With GFN1-xTB (tight binding), we obtain for hexagonal InN (under biaxial strain of +0.75% in the (0001) plane) a lowest optical-branch frequency at the BZ center (negative for an imaginary mode) of 67.60 cm⁻¹. With PET-OMat-S+D3(BJ) (machine-learned potential), we obtain for cinnabar (HgS) (P3221) a lowest optical-branch frequency at the BZ center (negative for an imaginary mode) of 37.81 cm⁻¹. Calculations on LiInO (P4/mmm) with DFT (PBEsol) yield a lowest optical-branch frequency at the BZ center (negative for an imaginary mode) of 81.81 cm⁻¹. With DFT (PBEsol), we obtain for a two-dimensional (2D) nanosheet of MoS2 (biaxially strained in plane by +1%) a lowest optical-branch frequency at the BZ center (negative for an imaginary mode) of 282.2 cm⁻¹. Calculations on AlGaNAs (P3m1) (under biaxial strain of -1% in the (0001) plane) with SevenNet-0 (machine-learned potential) yield a lowest optical-branch frequency at the BZ center (negative for an imaginary mode) of 89.28 cm⁻¹. With PET-MAD-S 1.6 (machine-learned potential), we obtain for ZnSiN2 (P-6m2) a lowest optical-branch frequency at the BZ center (negative for an imaginary mode) of -184.8 cm⁻¹. Calculations on Si8C7Ge (Pm) with PET-OMAD-S (machine-learned potential) yield a lowest optical-branch frequency at the BZ center (negative for an imaginary mode) of 115.4 cm⁻¹. With PET-MAD-S 1.6 (machine-learned potential), we obtain for AlInZn3O6 (R3m) (under uniaxial strain of +2% in the [0001] direction) a lowest optical-branch frequency at the BZ center (negative for an imaginary mode) of 55.72 cm⁻¹. With SevenNet-l3i5 (machine-learned potential), we obtain for Co4Ag3Al7 (P3m1) a lowest optical-branch frequency at the BZ center (negative for an imaginary mode) of 24.78 cm⁻¹. With CHGNet 0.3.0 (machine-learned potential), we obtain for a two-dimensional (2D) nanosheet of MoTe2 a lowest optical-branch frequency at the BZ center (negative for an imaginary mode) of 92.12 cm⁻¹. With MACE-MPA-0 (machine-learned potential), we obtain for NbAlBa2O6 (P4/mmm) a lowest optical-branch frequency at the BZ center (negative for an imaginary mode) of 61.01 cm⁻¹. Calculations on SrCaTi2O6 (I-42m) with DFT (PBEsol) yield a lowest optical-branch frequency at the BZ center (negative for an imaginary mode) of -87.78 cm⁻¹, an average high-frequency dielectric constant of 6.318, a polarization-averaged long-wavelength refractive index of 2.514 and a Δn (n_e − n_o) of 0.015. Calculations on BaBrI (F-43m) (at 4 GPa) with r2SCAN meta-GGA yield a lowest optical-branch frequency at the BZ center (negative for an imaginary mode) of 105.5 cm⁻¹. Measurements on Si3N4 (P63/m) find an electronic permittivity of 4. Calculations on β-Si3N4 (initialized in the P63/m phase) with DFT (PBE) yield a lowest optical-branch frequency at the BZ center (negative for an imaginary mode) of 176.4 cm⁻¹ and an average high-frequency dielectric constant of 4.281. Calculations on CrWMoN3 (P3m1) with MACE-MPA-0 (machine-learned potential) yield a lowest optical-branch frequency at the BZ center (negative for an imaginary mode) of 118.2 cm⁻¹. With SCAN, we obtain for wurtzite BP (P63mc) ((0001) plane strained biaxially by +1%, remaining dimensions unchanged) a lowest optical-branch frequency at the BZ center (negative for an imaginary mode) of 222.3 cm⁻¹. With MACE-MPA-0 (machine-learned potential), we obtain for MgGeN2 (P3m1) (-1.5% uniaxial strain along [0001]) a lowest optical-branch frequency at the BZ center (negative for an imaginary mode) of 154.2 cm⁻¹. Calculations on Al2W3Ti3C4 (P-3m1) with DFT (PBE) yield a lowest optical-branch frequency at the BZ center (negative for an imaginary mode) of 56.47 cm⁻¹. Calculations on MoTeC2Se2 (P2/m) with SevenNet-0 (machine-learned potential) (remark: doubtful: it relaxed to a cell whose proportions differ from the given one's by over 8%) yield a lowest optical-branch frequency at the BZ center (negative for an imaginary mode) of -285.1 cm⁻¹. With PET-OMat-S (machine-learned potential), we obtain for WHfLi2O6 (R3) a lowest optical-branch frequency at the BZ center (negative for an imaginary mode) of 149.9 cm⁻¹. Calculations on SnSiO4 (Cmmm) (-1.5% biaxial strain in the (010) plane) with DFT (PBEsol) yield a lowest optical-branch frequency at the BZ center (negative for an imaginary mode) of 100.8 cm⁻¹ and an average high-frequency dielectric constant of 3.960. With PET-OMat-S (machine-learned potential), we obtain for IrPdNi2Si4 (Pm) a lowest optical-branch frequency at the BZ center (negative for an imaginary mode) of 109.3 cm⁻¹. With PBE+D3(BJ), we obtain for GaInSSe (P-6m2) (under uniaxial strain of -1% in the [0001] direction) a lowest optical-branch frequency at the BZ center (negative for an imaginary mode) of 20.50 cm⁻¹. Experimentally, Al0.5Ga0.5N (alloy, P63mc) has an electronic permittivity of 4.4 (film, in the basal plane, infrared ellipsometry). With DFT (PBEsol), we obtain for AlGaN2 (R-3m) (under biaxial strain of +2% in the (0001) plane) a lowest optical-branch frequency at the BZ center (negative for an imaginary mode) of 178.5 cm⁻¹, an average high-frequency dielectric constant of 6.571, a polarization-averaged long-wavelength refractive index of 2.563 and a Δn (n_e − n_o) of -0.027.